Relaxed structures from a DFT study of Pt on Ta's site in SrBi2Ta2O9 (Cmc21)

They can include metastable forms and reference structures, such as a clean host or a free molecule. Learned potentials proposed many of the starting structures, and made any amorphous part.

A periodic cell (Bi36O162PtSr18Ta35, charge +1, atomic moments summing to 1.8 μB), relaxed in r2SCAN with forces of up to 0.12 eV/Å left:
252
Lattice="12.5713 8.3291 0 12.5713 -8.3291 0 0 0 -16.6749" pbc="T T T"
Bi 5.069 1.56 -16.387
Bi 20.063 1.562 -16.351
Bi 7.534 -1.209 -16.288
Bi 17.576 -1.198 -16.3
Bi 7.535 4.35 -16.284
Bi 17.586 4.351 -16.304
O 10.458 -2.715 -15.512
O 14.693 -2.698 -15.52
O 2.162 0.068 -15.506
O 23.055 0.081 -15.503
O 14.689 2.846 -15.516
O 10.45 2.851 -15.521
O 10.875 -5.528 -15.39
O 14.246 -5.501 -15.381
O 10.868 0.047 -15.404
O 14.264 0.051 -15.405
O 10.872 5.602 -15.401
O 14.272 5.591 -15.405
O 6.288 -2.68 -15.1
O 18.82 -2.688 -15.089
O 6.257 0.106 -15.113
O 18.857 0.093 -15.114
O 6.261 2.859 -15.107
O 18.829 2.87 -15.117
O 12.649 -7.23 -14.075
O 12.568 -1.63 -14.088
O 8.615 -1.012 -14.122
O 16.518 -1.005 -14.115
O 3.832 1.736 -14.084
O 21.141 1.734 -14.066
O 12.568 3.922 -14.084
O 8.616 4.553 -14.118
O 16.521 4.553 -14.108
Pt 14.576 -6.932 -14.043
Sr 12.566 -4.144 -13.994
Ta 10.467 -1.374 -14.013
Ta 14.666 -1.373 -14.013
Sr 12.568 1.398 -13.992
Ta 22.953 1.413 -14.015
Ta 10.466 4.173 -14.012
Ta 14.672 4.176 -14.012
Sr 12.576 6.917 -13.996
Bi 7.502 -4.31 -13.525
Bi 17.627 -4.275 -13.506
Bi 5.003 -1.559 -13.513
Bi 20.108 -1.539 -13.525
Bi 7.533 1.22 -13.524
Bi 17.591 1.219 -13.519
O 23.054 -0.07 -12.752
O 10.459 -2.858 -12.742
O 14.684 -2.843 -12.738
O 2.154 -0.068 -12.734
O 10.451 2.695 -12.743
O 14.686 2.694 -12.741
O 10.886 -5.621 -12.639
O 14.22 -5.611 -12.626
O 10.867 -0.058 -12.622
O 14.264 -0.05 -12.625
O 10.87 5.497 -12.625
O 14.27 5.494 -12.624
O 6.288 -2.861 -12.328
O 18.839 -2.862 -12.335
O 6.26 -0.088 -12.333
O 18.866 -0.088 -12.329
O 6.281 2.68 -12.345
O 18.823 2.696 -12.327
O 16.515 -4.556 -11.371
O 21.194 -1.761 -11.354
O 8.624 -4.554 -11.348
O 12.576 -3.935 -11.317
O 3.95 -1.777 -11.34
Ta 2.098 -1.381 -11.254
O 8.617 1.007 -11.336
O 16.517 1 -11.331
O 12.568 1.631 -11.305
O 12.576 7.185 -11.325
Sr 12.577 -6.952 -11.209
Ta 10.468 -4.179 -11.237
Ta 14.662 -4.186 -11.246
Sr 12.571 -1.4 -11.216
Ta 10.467 1.375 -11.232
Ta 14.666 1.376 -11.234
Sr 12.575 4.155 -11.216
Ta 10.473 6.931 -11.238
Bi 7.535 -1.204 -10.743
Bi 17.587 -1.193 -10.729
Bi 5.024 1.567 -10.733
Bi 20.103 1.576 -10.743
Bi 7.552 4.345 -10.716
Bi 17.585 4.348 -10.736
O 10.459 -2.709 -9.965
O 14.693 -2.716 -9.966
O 23.031 0.076 -9.964
O 10.452 2.854 -9.962
O 14.685 2.854 -9.961
O 10.873 -5.504 -9.851
O 2.108 0.067 -9.94
O 10.875 5.61 -9.851
O 14.278 5.618 -9.856
O 14.277 -5.501 -9.839
O 14.266 0.046 -9.847
O 10.872 0.05 -9.844
O 6.296 -2.678 -9.549
O 18.843 -2.673 -9.55
O 6.268 0.099 -9.546
O 18.866 0.103 -9.543
O 6.3 2.876 -9.548
O 18.836 2.878 -9.545
O 8.623 -1.005 -8.557
O 16.517 -1.004 -8.558
O 3.952 1.774 -8.553
O 21.192 1.776 -8.56
O 8.625 4.554 -8.571
O 16.519 4.554 -8.551
O 12.57 -7.178 -8.524
Ta 10.469 -6.926 -8.455
Ta 14.671 -6.928 -8.454
O 12.572 -1.638 -8.531
Ta 10.471 -1.376 -8.454
Ta 14.667 -1.379 -8.456
O 12.57 3.929 -8.536
Ta 10.478 4.179 -8.455
Ta 14.668 4.188 -8.46
Sr 12.573 -4.16 -8.431
Sr 12.573 1.4 -8.435
Sr 12.576 6.957 -8.435
Bi 7.539 -4.335 -7.966
Bi 17.598 -4.338 -7.954
Bi 5.025 -1.562 -7.965
Bi 20.109 -1.553 -7.961
Bi 7.543 1.21 -7.959
Bi 17.596 1.222 -7.961
O 10.454 -2.854 -7.181
O 14.687 -2.855 -7.179
O 2.114 -0.071 -7.169
O 23.024 -0.078 -7.183
O 10.457 2.701 -7.183
O 14.683 2.705 -7.183
O 10.869 -5.605 -7.065
O 14.269 -5.605 -7.06
O 10.875 -0.055 -7.065
O 14.27 -0.056 -7.066
O 10.872 5.5 -7.066
O 14.266 5.503 -7.066
O 6.299 -2.866 -6.769
O 18.842 -2.864 -6.766
O 6.271 -0.093 -6.765
O 18.868 -0.087 -6.768
O 6.301 2.684 -6.764
O 18.841 2.688 -6.769
O 8.619 -4.551 -5.771
O 16.522 -4.552 -5.767
O 3.947 -1.778 -5.771
O 21.192 -1.777 -5.772
O 8.625 1.001 -5.771
O 16.517 1.004 -5.77
Sr 12.57 -6.951 -5.653
Ta 10.468 -4.178 -5.674
Ta 14.67 -4.18 -5.674
O 12.569 -3.924 -5.741
Sr 12.572 -1.401 -5.652
Ta 10.473 1.376 -5.673
Ta 14.668 1.38 -5.676
O 12.572 1.63 -5.745
Ta 10.471 6.929 -5.674
Ta 14.67 6.931 -5.673
O 12.568 7.183 -5.744
Sr 12.572 4.158 -5.65
Bi 7.538 -1.218 -5.191
Bi 17.597 -1.207 -5.19
Bi 5.031 1.565 -5.183
Bi 20.11 1.567 -5.186
Bi 7.545 4.348 -5.187
Bi 17.597 4.34 -5.194
O 10.449 -2.701 -4.397
O 14.684 -2.705 -4.396
O 2.116 0.072 -4.394
O 23.022 0.074 -4.398
O 10.458 2.853 -4.399
O 14.686 2.854 -4.398
O 10.868 -5.504 -4.284
O 14.269 -5.504 -4.284
O 10.874 0.049 -4.282
O 14.269 0.05 -4.283
O 10.873 5.603 -4.285
O 14.266 5.604 -4.282
O 6.299 -2.69 -3.992
O 18.836 -2.687 -3.986
O 6.274 0.087 -3.988
O 18.869 0.09 -3.989
O 6.301 2.873 -3.983
O 18.837 2.869 -3.991
O 12.568 -7.185 -2.961
O 12.571 -1.64 -2.96
O 8.62 -0.997 -2.977
O 16.518 -1.005 -2.99
O 3.95 1.779 -2.982
O 21.188 1.774 -2.986
O 12.572 3.929 -2.955
O 8.623 4.557 -2.989
O 16.519 4.558 -2.989
Ta 10.465 -6.928 -2.896
Ta 14.671 -6.927 -2.895
Sr 12.568 -4.16 -2.878
Ta 10.472 -1.376 -2.892
Ta 14.668 -1.373 -2.896
Sr 12.572 1.402 -2.871
Ta 10.47 4.181 -2.894
Ta 14.669 4.182 -2.892
Sr 12.571 6.952 -2.873
Bi 7.532 -4.333 -2.421
Bi 17.598 -4.328 -2.432
Bi 5.015 -1.58 -2.412
Bi 20.105 -1.568 -2.404
Bi 7.552 1.195 -2.424
Bi 17.585 1.209 -2.424
O 10.46 -2.861 -1.613
O 14.698 -2.862 -1.612
O 2.11 -0.072 -1.615
O 23.026 -0.075 -1.612
O 10.454 2.698 -1.625
O 14.686 2.699 -1.623
O 10.875 -5.608 -1.502
O 14.262 -5.604 -1.508
O 10.876 -0.056 -1.505
O 14.264 -0.058 -1.505
O 10.872 5.506 -1.5
O 14.278 5.51 -1.495
O 6.299 -2.862 -1.214
O 18.838 -2.875 -1.209
O 6.241 -0.062 -1.2
O 18.863 -0.082 -1.211
O 6.289 2.671 -1.22
O 18.827 2.687 -1.224
O 8.621 -4.561 -0.209
O 16.512 -4.589 -0.213
O 12.577 -3.943 -0.167
O 3.952 -1.776 -0.225
O 21.19 -1.773 -0.189
O 8.62 0.998 -0.224
O 16.516 0.991 -0.218
O 12.568 1.631 -0.188
O 12.577 7.186 -0.169
Sr 12.572 -6.951 -0.115
Ta 10.462 -4.182 -0.117
Ta 14.672 -4.177 -0.119
Ta 2.103 -1.394 -0.106
Sr 12.568 -1.402 -0.092
Ta 10.468 1.375 -0.117
Ta 14.666 1.375 -0.116
Sr 12.573 4.153 -0.093
Ta 10.469 6.927 -0.112

A periodic cell (Bi36O162PtSr18Ta35, charge +3, atomic moments summing to 1.8 μB), relaxed in r2SCAN:
252
Lattice="12.5713 8.3291 0 12.5713 -8.3291 0 0 0 -16.6749" pbc="T T T"
Bi 19.997 1.534 -16.418
Bi 5.142 1.577 -16.432
Bi 7.545 -1.224 -16.315
Bi 17.55 -1.199 -16.305
Bi 17.581 4.347 -16.334
Bi 7.563 4.37 -16.3
O 2.33 0.202 -15.621
O 10.49 -2.771 -15.479
O 14.704 -2.711 -15.519
O 10.422 2.801 -15.492
O 14.679 2.859 -15.519
O 10.904 -5.614 -15.37
O 14.127 -5.503 -15.394
O 10.851 0.017 -15.417
O 14.264 0.055 -15.406
O 23.227 0.052 -15.409
O 10.788 5.543 -15.432
O 14.332 5.633 -15.377
O 6.288 0.116 -15.15
O 6.347 2.878 -15.151
O 6.308 -2.71 -15.127
O 18.825 -2.684 -15.092
O 18.837 0.081 -15.127
O 18.801 2.847 -15.129
O 4.041 1.92 -14.254
Pt 14.809 -6.799 -14.153
O 12.573 -1.612 -14.097
O 8.608 -1.055 -14.137
O 16.519 -1.004 -14.131
O 12.547 3.959 -14.1
O 8.575 4.519 -14.106
O 16.532 4.537 -14.088
Sr 12.55 -4.103 -13.99
Ta 10.46 -1.385 -14.016
Ta 14.661 -1.371 -14.014
Sr 12.557 1.396 -13.997
Ta 22.822 1.395 -13.995
O 21.037 1.666 -14.005
Ta 10.412 4.125 -14.009
Ta 14.691 4.163 -14.009
Sr 12.462 6.694 -14.04
Bi 7.442 -4.282 -13.558
O 13.17 -7.735 -13.474
Bi 17.692 -4.25 -13.538
Bi 4.998 -1.543 -13.546
Bi 20.093 -1.51 -13.534
Bi 7.556 1.218 -13.531
Bi 17.57 1.222 -13.534
O 1.832 -0.007 -12.895
O 10.941 -5.684 -12.681
O 14.33 -5.561 -12.7
O 10.49 -2.874 -12.741
O 14.666 -2.811 -12.72
O 23.05 -0.075 -12.74
O 10.447 2.67 -12.731
O 14.667 2.697 -12.737
O 10.853 -0.076 -12.622
O 14.271 -0.039 -12.631
O 10.803 5.466 -12.611
O 14.251 5.48 -12.605
O 6.26 -0.08 -12.364
O 6.315 2.692 -12.367
O 6.246 -2.849 -12.343
O 18.85 -2.834 -12.33
O 18.86 -0.067 -12.339
O 18.775 2.731 -12.31
O 3.836 -1.513 -11.536
O 8.644 -4.584 -11.395
O 16.55 -4.514 -11.379
Ta 14.7 -4.181 -11.251
O 12.589 -3.992 -11.331
O 21.165 -1.717 -11.317
O 8.609 0.991 -11.333
O 16.514 1.008 -11.324
O 12.559 1.606 -11.302
O 12.572 7.164 -11.337
Ta 10.476 -4.193 -11.244
Sr 12.582 -1.423 -11.222
Ta 23.01 -1.41 -11.229
Ta 10.459 1.345 -11.221
Ta 14.66 1.364 -11.229
Sr 12.534 4.103 -11.213
Ta 14.56 6.858 -11.159
Sr 12.564 -6.922 -11.126
Bi 7.525 -1.217 -10.757
Bi 20.092 1.561 -10.761
Bi 17.577 -1.198 -10.722
Bi 5.043 1.557 -10.741
Bi 7.553 4.342 -10.707
Bi 17.616 4.277 -10.741
O 10.467 -2.745 -9.966
O 14.691 -2.713 -9.969
O 2.053 0.094 -10.004
O 10.451 2.829 -9.952
O 14.673 2.858 -9.963
O 10.854 -5.523 -9.852
O 14.311 -5.504 -9.851
O 23.053 0.055 -9.944
O 10.873 5.597 -9.851
O 10.869 0.02 -9.847
O 14.265 0.043 -9.84
O 14.298 5.602 -9.807
O 6.27 -2.68 -9.577
O 6.268 0.095 -9.565
O 6.312 2.868 -9.556
O 18.823 2.872 -9.565
O 18.833 -2.681 -9.542
O 18.862 0.099 -9.542
O 8.616 -1.038 -8.577
O 16.515 -1.009 -8.556
O 3.965 1.73 -8.564
O 21.174 1.759 -8.568
O 8.622 4.542 -8.575
O 12.565 -7.17 -8.501
O 12.57 -1.651 -8.527
Ta 10.463 -1.395 -8.456
Ta 14.661 -1.39 -8.453
Ta 2.111 1.389 -8.456
O 12.57 3.912 -8.528
O 16.515 4.518 -8.52
Sr 12.578 -4.18 -8.434
Sr 12.556 1.372 -8.429
Ta 23.022 1.393 -8.446
Ta 14.677 4.122 -8.409
Ta 10.474 4.161 -8.448
Sr 12.537 6.951 -8.386
Bi 17.605 -4.348 -7.958
Bi 5.022 -1.58 -7.965
Bi 20.105 -1.557 -7.969
Bi 7.545 1.198 -7.97
Bi 17.583 1.197 -7.956
Bi 7.548 -4.35 -7.949
O 10.451 -2.863 -7.171
O 14.686 -2.871 -7.183
O 2.119 -0.12 -7.219
O 23.01 -0.08 -7.162
O 10.45 2.695 -7.165
O 14.696 2.656 -7.174
O 10.85 -5.611 -7.066
O 14.295 -5.625 -7.065
O 10.854 -0.069 -7.068
O 14.267 -0.076 -7.053
O 10.855 5.49 -7.06
O 14.255 5.467 -7.051
O 6.3 -2.879 -6.773
O 18.845 -2.879 -6.768
O 6.278 -0.115 -6.781
O 18.859 -0.104 -6.764
O 6.31 2.67 -6.777
O 18.841 2.667 -6.774
O 8.608 -4.557 -5.782
O 16.532 -4.556 -5.762
O 3.948 -1.794 -5.775
O 21.18 -1.786 -5.754
O 8.621 0.991 -5.761
Sr 12.57 -6.955 -5.661
Ta 10.463 -4.19 -5.678
Ta 14.681 -4.189 -5.678
O 12.566 -3.95 -5.743
Sr 12.556 -1.424 -5.662
O 16.509 0.971 -5.744
Ta 10.467 1.358 -5.663
Ta 14.658 1.354 -5.658
O 12.566 1.615 -5.746
Ta 10.46 6.915 -5.666
Ta 14.67 6.915 -5.682
O 12.563 7.175 -5.747
Sr 12.556 4.146 -5.635
Bi 7.541 -1.238 -5.217
Bi 17.583 -1.227 -5.207
Bi 5.037 1.545 -5.203
Bi 20.102 1.542 -5.194
Bi 7.556 4.343 -5.209
Bi 17.59 4.326 -5.205
O 10.45 -2.73 -4.377
O 14.686 -2.711 -4.397
O 23.018 0.042 -4.364
O 2.118 0.079 -4.434
O 10.46 2.834 -4.372
O 14.672 2.84 -4.394
O 10.851 -5.525 -4.289
O 14.276 -5.512 -4.293
O 10.872 0.024 -4.279
O 14.237 0.036 -4.273
O 10.873 5.589 -4.284
O 14.269 5.602 -4.278
O 6.308 -2.716 -4.002
O 18.828 -2.712 -3.981
O 6.285 0.071 -4.01
O 18.859 0.064 -3.991
O 18.832 2.848 -3.997
O 6.306 2.867 -4.005
O 12.573 -7.18 -2.961
O 8.623 -1.015 -2.964
O 16.508 -0.993 -3.002
O 21.178 1.745 -2.968
O 3.969 1.758 -3.003
O 16.522 4.549 -2.996
O 8.62 4.564 -2.989
Sr 12.566 -4.185 -2.898
O 12.573 -1.669 -2.946
Ta 10.475 -1.398 -2.884
Ta 14.657 -1.365 -2.912
Ta 2.119 1.393 -2.916
Sr 12.558 1.411 -2.866
Ta 23.028 1.396 -2.905
O 12.569 3.946 -2.931
Ta 10.461 4.182 -2.889
Ta 14.67 4.181 -2.889
Sr 12.58 6.948 -2.878
Bi 7.518 -4.335 -2.453
Bi 17.645 -4.327 -2.487
Bi 7.584 1.165 -2.464
Bi 17.555 1.202 -2.454
Bi 5.012 -1.59 -2.438
Bi 20.085 -1.549 -2.432
O 2.101 -0.1 -1.66
O 10.472 -2.863 -1.57
O 14.729 -2.867 -1.622
O 23.074 -0.031 -1.554
O 10.455 2.72 -1.597
O 14.682 2.692 -1.626
O 10.876 -5.599 -1.514
O 14.292 -5.613 -1.523
O 10.886 -0.056 -1.516
O 14.259 -0.068 -1.503
O 10.853 5.544 -1.494
O 14.301 5.501 -1.481
O 6.339 2.692 -1.253
O 6.303 -2.867 -1.235
O 18.839 -2.859 -1.217
O 6.248 -0.059 -1.227
O 18.847 -0.059 -1.22
O 18.801 2.697 -1.238
O 3.974 -1.786 -0.252
O 8.62 0.976 -0.262
Sr 12.568 -6.973 -0.213
O 8.629 -4.577 -0.19
Ta 14.68 -4.146 -0.169
O 12.604 -3.978 -0.157
O 21.179 -1.65 -0.151
O 16.509 0.985 -0.225
O 12.563 1.628 -0.181
O 16.497 -4.655 -0.132
Ta 10.46 -4.217 -0.108
Ta 2.127 -1.386 -0.115
Sr 12.557 -1.413 -0.091
Ta 10.463 1.356 -0.126
Ta 14.659 1.372 -0.119
Sr 12.572 4.152 -0.1
Ta 10.461 6.931 -0.106
O 12.625 7.165 -0.12

A periodic cell (Bi36O162PtSr18Ta35, charge -3), relaxed in r2SCAN:
252
Lattice="12.5713 8.3291 0 12.5713 -8.3291 0 0 0 -16.6749" pbc="T T T"
Sr 12.599 -6.907 -16.669
Bi 7.557 -1.294 -16.362
Bi 7.579 4.366 -16.393
Bi 17.607 -1.234 -16.322
Bi 20.119 1.566 -16.255
Bi 17.567 4.345 -16.343
Bi 4.985 1.567 -16.071
O 10.475 -2.671 -15.555
O 22.679 0.097 -15.58
O 14.681 -2.667 -15.527
O 2.268 0.03 -15.497
O 14.677 2.849 -15.51
O 10.436 2.859 -15.514
O 10.763 -5.462 -15.37
O 14.414 -5.474 -15.38
O 10.884 0.062 -15.39
O 14.237 0.066 -15.397
O 10.832 5.632 -15.392
O 14.248 5.588 -15.41
O 18.914 -2.613 -15.178
O 6.291 -0.009 -15.23
O 6.393 2.995 -15.187
O 6.279 -2.713 -15.137
O 18.85 0.105 -15.121
O 18.778 2.884 -15.129
O 12.183 -7.361 -14.228
O 8.603 -1.09 -14.164
O 21.033 1.831 -14.171
O 12.569 -1.66 -14.064
O 16.505 -0.984 -14.114
O 12.546 3.925 -14.083
O 8.614 4.582 -14.09
O 16.496 4.574 -14.091
Sr 12.586 -4.211 -13.989
Ta 10.436 -1.379 -14.018
Ta 14.658 -1.377 -14.012
Pt 2.147 1.399 -14.038
Sr 12.548 1.401 -13.972
Ta 22.934 1.366 -13.973
Ta 10.446 4.179 -14.006
Ta 14.657 4.18 -14.014
Sr 12.596 6.944 -13.992
O 4.97 1.603 -13.787
Bi 7.492 -4.343 -13.583
Bi 20.105 -1.573 -13.556
Bi 7.223 1.26 -13.573
Bi 4.985 -1.568 -13.482
Bi 17.574 1.208 -13.534
Bi 17.595 -4.459 -13.435
O 10.447 -2.872 -12.75
O 14.708 -2.823 -12.717
O 2.216 -0.084 -12.693
O 22.787 -0.098 -12.712
O 10.421 2.708 -12.718
O 14.676 2.7 -12.742
O 10.811 -5.632 -12.602
O 14.321 -5.577 -12.608
O 10.83 -0.055 -12.61
O 14.241 -0.041 -12.628
O 10.857 5.508 -12.611
O 14.236 5.486 -12.618
O 6.266 -2.894 -12.335
O 18.857 -2.843 -12.319
O 18.853 -0.087 -12.345
O 18.816 2.684 -12.339
O 6.252 -0.17 -12.223
O 6.431 2.844 -12.116
Sr 12.611 -6.932 -11.264
O 8.604 -4.543 -11.289
O 16.546 -4.538 -11.288
Ta 14.668 -4.221 -11.275
O 12.568 -3.943 -11.322
O 3.938 -1.842 -11.331
Ta 2.092 -1.354 -11.299
O 16.497 0.989 -11.345
O 12.565 1.643 -11.3
O 12.548 7.219 -11.343
Ta 10.445 -4.176 -11.236
O 21.17 -1.789 -11.237
Sr 12.569 -1.413 -11.225
Ta 23.008 -1.404 -11.225
O 8.61 0.969 -11.155
Ta 10.423 1.369 -11.223
Ta 14.647 1.376 -11.235
Sr 12.554 4.158 -11.203
Bi 17.606 -1.229 -10.777
Bi 20.091 1.57 -10.777
Bi 7.552 4.349 -10.753
Bi 17.579 4.348 -10.764
Bi 7.567 -1.212 -10.743
Bi 5.055 1.562 -10.702
O 10.459 -2.69 -9.969
O 14.665 -2.712 -9.953
O 23.047 0.081 -9.959
O 14.685 2.849 -9.954
O 2.101 0.046 -9.918
O 10.443 2.862 -9.947
O 14.239 5.604 -9.852
O 10.888 -5.495 -9.843
O 14.27 -5.504 -9.832
O 14.254 0.047 -9.847
O 10.91 0.052 -9.834
O 10.869 5.605 -9.826
O 6.287 -2.692 -9.552
O 18.864 0.083 -9.577
O 18.834 2.857 -9.555
O 18.811 -2.71 -9.537
O 6.279 0.071 -9.51
O 6.334 2.848 -9.465
O 16.517 -1.002 -8.558
O 3.951 1.754 -8.566
O 21.2 1.776 -8.561
O 12.578 -7.178 -8.522
Ta 10.475 -6.922 -8.465
Ta 14.665 -6.932 -8.461
O 12.572 -1.643 -8.507
Ta 10.482 -1.366 -8.452
Ta 14.672 -1.391 -8.475
O 8.635 -0.997 -8.533
O 12.565 3.918 -8.515
Ta 14.659 4.212 -8.479
O 16.511 4.564 -8.547
Sr 12.583 -4.155 -8.442
Sr 12.577 1.405 -8.431
Ta 10.468 4.179 -8.44
O 8.629 4.574 -8.438
Sr 12.578 6.963 -8.45
Bi 7.524 -4.345 -7.992
Bi 17.61 -4.336 -7.973
Bi 5.035 -1.561 -7.981
Bi 20.114 -1.581 -7.978
Bi 7.542 1.222 -7.974
Bi 17.595 1.197 -7.988
O 10.459 -2.863 -7.195
O 14.694 -2.846 -7.169
O 2.113 -0.055 -7.152
O 23.033 -0.078 -7.194
O 10.461 2.692 -7.174
O 14.67 2.719 -7.18
O 10.882 -5.609 -7.062
O 14.275 -5.601 -7.06
O 10.88 -0.055 -7.053
O 14.267 -0.047 -7.074
O 10.906 5.504 -7.052
O 14.259 5.516 -7.063
O 6.294 -2.87 -6.782
O 18.836 -2.872 -6.778
O 6.267 -0.086 -6.769
O 18.862 -0.098 -6.784
O 18.836 2.678 -6.79
O 6.302 2.69 -6.746
O 8.625 -4.554 -5.784
O 16.52 -4.549 -5.762
O 12.573 -3.92 -5.752
O 3.941 -1.775 -5.763
O 21.2 -1.767 -5.796
O 16.518 1.014 -5.793
Sr 12.574 -6.943 -5.653
Ta 10.471 -4.173 -5.682
Ta 14.675 -4.178 -5.675
Sr 12.585 -1.394 -5.657
O 8.626 0.994 -5.75
Ta 10.47 1.381 -5.662
Ta 14.668 1.389 -5.687
O 12.569 1.634 -5.742
Sr 12.578 4.153 -5.651
Ta 10.476 6.934 -5.68
Ta 14.664 6.934 -5.67
O 12.572 7.203 -5.742
Bi 7.54 -1.207 -5.186
Bi 17.587 -1.214 -5.195
Bi 5.031 1.557 -5.194
Bi 20.094 1.567 -5.208
Bi 7.523 4.323 -5.193
Bi 17.583 4.352 -5.192
O 10.459 -2.687 -4.423
O 14.685 -2.7 -4.401
O 2.111 0.073 -4.385
O 23.026 0.096 -4.419
O 10.453 2.862 -4.402
O 14.675 2.855 -4.397
O 10.875 -5.483 -4.276
O 14.268 -5.496 -4.279
O 10.885 0.059 -4.276
O 14.273 0.058 -4.289
O 10.873 5.619 -4.279
O 14.248 5.61 -4.282
O 6.285 -2.68 -4.001
O 18.83 -2.682 -4.024
O 6.267 0.095 -4.006
O 18.846 0.107 -4.015
O 6.298 2.857 -3.996
O 18.829 2.872 -4.016
O 12.57 -7.164 -2.986
O 12.575 -1.634 -2.993
O 8.629 -1.036 -3.012
O 16.512 -1.013 -3.002
O 3.941 1.75 -3.001
O 21.193 1.774 -3.005
O 12.561 3.912 -2.98
O 16.502 4.546 -3.01
O 8.62 4.561 -2.993
Ta 10.472 -6.921 -2.896
Ta 14.659 -6.925 -2.886
Sr 12.577 -4.156 -2.856
Ta 10.477 -1.38 -2.896
Ta 14.663 -1.38 -2.893
Sr 12.574 1.403 -2.878
Ta 10.471 4.194 -2.881
Ta 14.652 4.197 -2.879
Sr 12.565 6.97 -2.853
Bi 17.577 -4.379 -2.379
Bi 7.518 -4.346 -2.42
Bi 20.102 -1.556 -2.442
Bi 5.013 -1.535 -2.418
Bi 7.516 1.227 -2.38
Bi 17.584 1.218 -2.405
O 23.049 -0.093 -1.66
O 10.501 -2.865 -1.641
O 14.656 -2.842 -1.616
O 2.066 -0.07 -1.613
O 10.443 2.702 -1.62
O 14.672 2.709 -1.617
O 10.872 -5.62 -1.484
O 14.28 -5.597 -1.498
O 10.885 -0.059 -1.501
O 14.249 -0.048 -1.506
O 10.895 5.497 -1.502
O 14.229 5.511 -1.501
O 6.285 -0.141 -1.257
O 6.271 -2.878 -1.234
O 18.83 -2.875 -1.247
O 18.841 -0.117 -1.239
O 6.293 2.671 -1.214
O 18.802 2.705 -1.237
O 3.937 -1.792 -0.272
O 21.184 -1.791 -0.348
O 8.595 -4.498 -0.242
O 16.546 -4.481 -0.244
O 8.629 0.981 -0.238
O 16.5 1.016 -0.232
O 12.558 1.653 -0.195
Ta 10.453 -4.187 -0.101
Ta 14.688 -4.188 -0.086
O 12.579 -3.972 -0.137
Ta 2.107 -1.357 -0.078
Sr 12.568 -1.426 -0.081
Ta 23.01 -1.357 -0.102
Ta 10.465 1.372 -0.114
Ta 14.653 1.375 -0.114
Sr 12.553 4.171 -0.084
O 12.53 7.248 -0.104
